With DFT-PBE, we obtain for a two-dimensional structure of PtAsBr (P3m1, No. 156) (2 layers) (remark: doubtful) a CBM depth below vacuum of 4.89 eV.
Calculations on a (110) slab of chalcopyrite ZnSnAs2 (I-42d, No. 122) (6.2 Å film) with rSCAN yield a CBM depth below vacuum of 5.00 eV.
With HSE06@PBE, we obtain for a (001) slab of altaite (PbTe) (9.8 Å film) a CBM depth below vacuum of 3.59 eV. Experimentally, PbTe (Fm-3m) has an electron affinity of 4.6 eV (photoemission).
With DFT (LDA), we obtain for the (11-20) surface of Hg2STe (R3m) (4.4 Å film) a CBM depth below vacuum of 3.98 eV.
With HSE06@PBE, we obtain for a two-dimensional structure of orthorhombic Sb2S3 (3 layers) a CBM depth below vacuum of 3.92 eV.
Calculations on a (010) slab of InAlN2 (Pmc2_1, No. 26) (17.4 Å film) with DFT-PBE yield a CBM depth below vacuum of 4.18 eV.
Calculations on a (010) slab of HfO2 (Pca2_1, No. 29) (15.1 Å film) with DFT-PBE yield a CBM depth below vacuum of 3.42 eV. When HfO2 (phase not stated) is measured, the electron affinity is 2.5 eV.
Calculations on the (111) surface of fluorite CdF2 (Fm-3m) (12.7 Å film) with PBE0@PBE yield a CBM depth below vacuum of 4.55 eV. In the lab, CdF2 (fluorite, Fm-3m) shows an electron affinity of 4 eV (single crystal, photoemission yield).
With DFT-PBE, we obtain for a (100) slab of In5P2As2Sb (I-4m2, No. 119) (6.5 Å film) a CBM depth below vacuum of 4.49 eV.
Calculations on the (100) surface of ZrTiO4 (Pmn21) (7.8 Å film) with HSE03 yield a CBM depth below vacuum of 3.01 eV.
With PBEsol+D3(BJ), we obtain for a (010)-cut slab of CaF2 (about 7 Å thick, with Br for the outermost F) a CBM depth below vacuum of 2.35 eV.
Calculations on a two-dimensional structure of γ-GaSe (4 layers) with PBE0@PBE (remark: doubtful) yield a CBM depth below vacuum of 3.53 eV. Measurements on GaSe (phase not stated) find an electron affinity of 3.35 eV.
With HSE06@PBE, we obtain for a two-dimensional structure of GeAsSe (Pnna, No. 52) (3 layers) a CBM depth below vacuum of 3.62 eV.
Calculations on a two-dimensional structure of InSe (R3m, No. 160) (2 layers) with PBEsol+D3(BJ) yield a CBM depth below vacuum of 4.65 eV. In experiments on InSe (layered, R3m), the electron affinity is 4.45 eV (few layers).
With DFT-PBEsol, we obtain for a (111) slab of C (Fd-3m, No. 227) (6.2 Å film, hydrogen-capped) a CBM depth below vacuum of 0.89 eV.
Calculations on a sheet of W2Mo2S5Se3 (Cm) (1 layer) with r²SCAN+D3(BJ) (remark: doubtful) yield a CBM depth below vacuum of 3.74 eV.
Calculations on a sheet of Cd2AsPSe6 with DFT (LDA) (remark: doubtful) yield a CBM depth below vacuum of 4.86 eV.
With DFT (LDA), we obtain for a (100) slab of In2GaAs3 (I-4m2, No. 119) (8.4 Å film) a CBM depth below vacuum of 4.30 eV.
Calculations on a two-dimensional structure of 1T-HfSe2 (3 layers) with DFT-PBEsol yield a CBM depth below vacuum of 5.19 eV.
Calculations on the (010) surface of Ge2STe (Cm) (11.9 Å film) with DFT-HSE06 yield a CBM depth below vacuum of 3.93 eV.
With DFT-HSE06, we obtain for a two-dimensional structure of Bi4S3Se3 a CBM depth below vacuum of 4.18 eV.
Calculations on the (010) surface of Hg2ZnTe3 (Imm2) (20.6 Å film) with r²SCAN+rVV10 yield a CBM depth below vacuum of 4.53 eV.
Calculations on a sheet of α-V2O5 (Pmmn) (1 layer) with r²SCAN+D3(BJ) yield a CBM depth below vacuum of 6.66 eV. Experiment gives V2O5 (Pmmn) an electron affinity of 6.46 eV.
Calculations on a (100) slab of SnSi2 (I4_1/amd, No. 141) (4.1 Å film, hydrogen-capped) with HSEsol yield a CBM depth below vacuum of 3.16 eV.